DFT results

PtTi$_{15}$O$_{32}$ [I-4m2, #119] | r²SCAN+U | average volume per atom 11.5 Å3/atom
AuScS$_{2}$ [R-3m, #166] | r²SCAN+rVV10 | average volume per atom 22.4 Å3/atom
Ti8Al2Sn3N4 [Pm] | DFT (r2SCAN) | average volume per atom 14.3 Å3/atom
ZrAl [Pbam, #55] | DFT (r2SCAN) | average volume per atom 19.3 Å3/atom
Hf2Mo3C5 [P63/mmc] | DFT (r2SCAN) | average volume per atom 11.1 Å3/atom
BiVO$_{4}$ [P-43m, #215] | DFT (r2SCAN) | average volume per atom 17.1 Å3/atom; vs lab value: BiVO4 (Pbcn): volume 13.51 Å³/atom (diffraction)
LaY$_{2}$AuO$_{6}$ [P-1, #2] | DFT (r2SCAN) | average volume per atom 14.1 Å3/atom
WC-type ReN | DFT (r2SCAN) | average volume per atom 9.9 Å3/atom
K$_{2}$Cd$_{3}$Te$_{4}$ [Pm, #6] | r²SCAN+rVV10 | average volume per atom 34.7 Å3/atom
LuNi [Pnma] | DFT (r2SCAN) | average volume per atom 18.4 Å3/atom
Li$_{4}$PtAg$_{3}$AuSn$_{3}$ [P3m1, #156] | DFT (r2SCAN) | average volume per atom 17.2 Å3/atom
Sr$_{5}$Ti$_{2}$O$_{9}$ [I4/mmm, #139] | r²SCAN+U | average volume per atom 14.2 Å3/atom
Na4LiCu5O6F2 [P21/m] | DFT (r2SCAN) | average volume per atom 11.5 Å3/atom
Pb2Sc4HfO12 [P1] | DFT (r2SCAN) | average volume per atom 12.2 Å3/atom
NaTa6C6 [I4/mmm] | DFT (r2SCAN) | average volume per atom 12.4 Å3/atom
ZrOsP [P-62m] | DFT (r2SCAN) | average volume per atom 15.3 Å3/atom